[HSE06] Hf1 In3 Ir3 Mg3 Zr2 (Imm2): E_form = -0.61 eV/atom
[r2SCAN] Ag1 Cs3 O2 (Ibam): E_form = -0.96 eV/atom
[SCAN+rVV10] BaZnBiF (P4/nmm): E_form = -1.90 eV/atom
[HSE06] Ag1 Au1 Ca1 Y1 (F-43m): E_form = -0.54 eV/atom
[vdW-DF-C09] LaRhAsO (P4/nmm) (remark: doubtful: it includes the strain energy of another functional's geometry): E_form = -2.05 eV/atom
[TPSS] Pt10InSn (C2/m) (remark: doubtful: it includes the strain energy of another functional's geometry): E_form = -0.24 eV/atom
[r2SCAN] Hf2 Nb1 O8 Y1 (I-4): E_form = -3.57 eV/atom
[r2SCAN+rVV10] ScNiAl (P-62m): E_form = -0.64 eV/atom
[rVV10] ordered BaI0.5Br1.5 (P-4m2): E_form = -2.43 eV/atom
[r2SCAN] NaAlSnO4 (I-4): E_form = -2.26 eV/atom
[PBEsol] F6 Hf1 V1 (Fm-3m): E_form = -3.26 eV/atom
[MS2] As4 Pd1 Pt1 (P21/c) (remark: doubtful: it includes the strain energy of another functional's geometry): E_form = -0.48 eV/atom
[PBEsol] Ag2 As1 O6 P1 (P-1): E_form = -1.09 eV/atom
[LDA] As1 In3 Sb2 (P63mc) (remark: doubtful: it includes the strain energy of another functional's geometry): E_form = -0.08 eV/atom
[PET-OMat-S (machine-learned potential)] In1 Li1 Pt1 Ti1 (F-43m): E_form = -0.66 eV/atom
[PBEsol] HfSiSe (P4/nmm): E_form = -1.09 eV/atom
[r2SCAN] Li1 Na1 Sc2 Te4 (I-4): E_form = -1.21 eV/atom
[r2SCAN] Ca2ScWO6 (C2/m): E_form = -3.11 eV/atom
[PBEsol] Al1 Co2 Fe1 (P4/mmm): E_form = -0.32 eV/atom; vs measured: Al1 Co2 Fe1 (alloy, Pm-3m): formation enthalpy -90 kJ/mol (298 K, high-temperature direct synthesis calorimetry)
[PBEsol] Al4 As4 Cd1 S1 (R3m): E_form = -0.49 eV/atom
[HSE06] Rb2Zn2OSeS (Cm): E_form = -1.22 eV/atom
[WC] Ca1 Co2 Ge2 (I4/mmm) (remark: doubtful: it includes the strain energy of another functional's geometry): E_form = -0.52 eV/atom
[r2SCAN] Sc8Si3C3 (C2): E_form = -0.62 eV/atom
[RPA@r2SCAN] Hf2 N2 Se1 (P-3m1): E_form = -1.76 eV/atom
[r2SCAN] KClF6 (R-3): E_form = -1.27 eV/atom
[LDA] As2 F1 O4 Tl1 (C2/m) (remark: doubtful: it includes the strain energy of another functional's geometry): E_form = -1.30 eV/atom
[AM05] Cu2 Pt3 (R-3m): E_form = -0.10 eV/atom
[PET-OMat-S (machine-learned potential)] Ag1 Cu1 Sn1 (Amm2): E_form = 0.15 eV/atom
[PET-OMAD-S (machine-learned potential)] ordered GaP0.8As0.2 (I-4m2): E_form = -0.38 eV/atom
[HSE06] B4 Ca2 N1 O1 Zn4 (Cmmm): E_form = -0.37 eV/atom
[r2SCAN] Ga3 Sb1 Se4 Te2 (Cm): E_form = -0.45 eV/atom
[HSE06] Ag1 Mg1 Ru1 Zr1 (P4mm) (remark: doubtful: it includes the strain energy of another functional's geometry): E_form = -0.35 eV/atom